With PET-OMat-S (machine-learned potential), we obtain for Hf5ZrN8 in I-4 a Hill-averaged shear modulus G_H of 28.56 GPa, an E_VRH of 80.26 GPa, a highest phonon frequency at q = 0 for the cell used in the calculation of 784.1 cm-1, an alloy formation enthalpy from the I-43d parent compounds Hf3N4 and Zr3N4 of 0.138 meV atom⁻¹ and a ν_VRH of 0.405. With r2SCAN, we obtain for the (10-11) surface of Cu2HfP2 in P-3m1 (8.6 Å film) an average DOS within approximately ±0.2 eV of the Fermi level of 0.406 states/eV per atom. With r2SCAN0, we obtain for α-quartz BeF2 in P3121 a theoretical largest eigenvalue gap in the neighborhood of the Fermi level of 11.74 eV and a theoretical energy gap between occupied and unoccupied states of 11.74 eV. With r2SCAN, we obtain for Hf4TiC5 in C2/m an average DOS within approximately ±0.4 eV of the Fermi level of 0.131 states/eV per atom. With r2SCAN, we obtain for a (001) slab of KSbSe2 in P2/c (18.8 Å thick layer) an electron affinity of 3.6 eV. Calculations on a Se_Br center in CrAsBr in P3m1 (1 of 9 replaced) with MACE-MPA-0 (machine-learned potential) (remark: doubtful: it includes the strain energy of another functional's geometry) yield a substitution energy E_sub of 0.8 eV. Calculations on a neutral Zr vacancy (site 2 of 2) in Zr2SiGeO8 in C2 (24-atom cell, from the pure elements) with SCAN (remark: doubtful: it includes the strain energy of another functional's geometry) yield a formation enthalpy of 17.3 eV. Calculations on a (11-20) slab of MnZn4Se5 in R3m (8.2 Å thick layer) with PBE yield a surface energy γ of 0.3 J m-2. Calculations on a (11-20) slab of HgIn in R-3m (11.1 Å thick layer) with PBE+D3 yield an average DOS within approximately ±0.2 eV of the Fermi level of 0.493 states/eV per atom. Calculations on a (11-20) slab of NiAl6 in R-3m (4.2 Å thick layer) with r2SCAN yield an average DOS within approximately ±0.2 eV of the Fermi level of 0.587 states/eV per atom. With HSE06@PBE, we obtain for FeSi-type RuSi a theoretical largest eigenvalue gap in the neighborhood of the Fermi level of 0.553 eV and a theoretical energy gap between occupied and unoccupied states of 0.553 eV. Experiment gives it a band gap of 0.31 eV (activated resistivity). Calculations on a (001) slab of ZrO2 in Pnma (19.4 Å thick layer) with HSEsol yield a theoretical E_gap of 5.4 eV. Experimentally, bulk ZrO2 (phase not stated) has a band gap of 5.8 eV (indirect).